Simulation summary

Hg2BeI2Br4 (space group #21) by rev-vdW-DF2 → cell volume per atom 34 A^3/atom
Mg2PdZn (space group #225) by r2SCAN → E_f -0.4 eV/atom
LiFeS2 (space group I-42d) by r2SCAN+rVV10 → cell volume per atom 19 A^3/atom
chromium selenide bromide (space group #109) by r2SCAN+rVV10 → E_f -0.9 eV/atom
potassium hexachloropalladate(IV) (space group #225) by HSE06 → E_f -1.2 eV/atom; vs experimental value: formation enthalpy = -1188 kJ/mol, or -1.368 eV/atom (298 K)
Ba4ZrB9N9F12 (space group #5) by r2SCAN → density 3.99 g/cm^3, signed distance to the hull of all other phases (positive above) 57 meV per atom, cohesive energy 6.22 eV/atom
La2Pd6B (space group #123) by r2SCAN → signed spin polarisation of the current (majority +, minority −) 0.0 %, smallest principal value of the plasma frequency tensor 1.89 eV, ħω_p (largest principal component) 3.85 eV, ρλ product 19.9 10⁻¹⁶ Ω m², ρ × λ (best axis) 14.8 10⁻¹⁶ Ω m², ρ_0λ along the worst transport axis 62.2 10⁻¹⁶ Ω m²
BaCdTi2O6 (space group #148) by HSE06 → calculated direct gap E_g^dir 4.75 eV
Li2SiS3 (space group #36) by r2SCAN → m_e* 0.66 m_0
LiCaCd (space group #44) by PBEsol → density 3.55 g/cm^3, DOS at the Fermi level 0.70 per eV per atom
Li3MgB4 (space group #187) by r2SCAN → E_f -0.2 eV/atom
YTeI (space group Pmmn) by r2SCAN+rVV10 → cell volume per atom 38 A^3/atom
Li3BiO4 (space group #136) by DD-r2SCANH with spin-orbit coupling → calculated bandgap energy 3.5 eV
magnesium molybdate (space group #63) by HSE06 → calculated bandgap energy 5.4 eV; vs experimental value: MgMoO4 (C2/m): band gap = 4.97 eV (single crystal, optical absorption edge)
fluorite-type PtSn2 (space group #225) by r2SCAN → net spin moment 0.0 μB per atom
tetragonal silver tetraiodomercurate by at 0 K, r2SCAN+rVV10 → largest clamped electro-optic coefficient 14.41 pm/V, maximum clamped electro-optic figure of merit n³r 172.8 pm/V, clamped (n³r/ε)_max with ε along the field 19.43 pm/V
lanthanum sulfide bromide (space group #14) by r2SCAN+D4 → E_f -2.5 eV/atom
Ag2PbMgSe4 (space group #82) by HSE06 → calculated bandgap energy 0.5 eV
HfNiBe (space group P-6m2), wavelength: 1064, thickness: 10 by r2SCAN → smallest principal value of ħω_p 5.14 eV, reflectance at 1064 nm 80 %, localized surface plasmon resonance quality factor −ε_1/ε_2 at 1064 nm 0.96, perceptual lightness L* 77, a* (CIE 1976 L*a*b*) -2, b* (yellowness/blueness) 6
KLiNiF6 (space group #216) by r2SCAN+U → modulus of rigidity (G) 19.1 GPa, Young's modulus of elasticity 50 GPa
YThAs2 (space group #166) by r2SCAN → phonon-limited resistivity at 300 K along the most conductive direction (r2SCAN) 15.46 μΩ-cm, resistivity anisotropy ρ_max/ρ_min (r2SCAN) 1.22, electrical resistivity due to phonon scattering at 77 K, calculated with Ziman's formula and the r2SCAN functional 2.89 μΩ-cm, temperature coefficient of resistivity (TCR) due to electron-phonon scattering at 300 K, calculated with r2SCAN 0.36 % per K, electron mean free time in the Drude model at 300 K 14.1 fs, intraband plasma energy at the r2SCAN level 4.45 eV
K2GeCl6 (space group P63mc) by HSE06 → calculated bandgap energy 3.5 eV
NaPtSi (space group #62) by r2SCAN+rVV10 → calculated bandgap energy 0.0 eV
CaMn2Bi2 (space group #164) by r2SCAN → m_e* 0.97 m_0
ZnHfF6 (space group #84) by r2SCAN → net spin moment 0.0 μB per atom
NaSnP (space group #160) by r2SCAN → electronic contribution to the dielectric constant 8.94
LiNiRuGe (space group #129) by r2SCAN → signed spin polarisation of the current (majority +, minority −) 0.0 %, smallest principal value of the plasma frequency tensor 3.87 eV, ħω_p (largest principal component) 5.46 eV, ρλ product 10.1 10⁻¹⁶ Ω m², ρ × λ (best axis) 8.2 10⁻¹⁶ Ω m², ρ_0λ along the worst transport axis 18.8 10⁻¹⁶ Ω m²
SrRhSi3 (space group #107) by r2SCAN → density 5.04 g/cm^3, signed distance to the hull of all other phases (positive above) -1 meV per atom, cohesive energy 4.87 eV/atom, DOS at the Fermi level 0.34 per eV per atom
Bi(NH2)S (space group Immm) by optB86b-vdW → density 5.17 g/cm^3, signed distance to the hull of all other phases (positive above) 128 meV per atom
K2AgPBr6 (space group #225) by HSE06 → calculated bandgap energy 0.9 eV
Na3Sm2(BO3)3 (space group Cm) by r2SCAN (remark: 4f moments left out) → net spin moment 0.0 μB per atom
LaCuS2 (space group #156) by PBEsol → E_f -1.4 eV/atom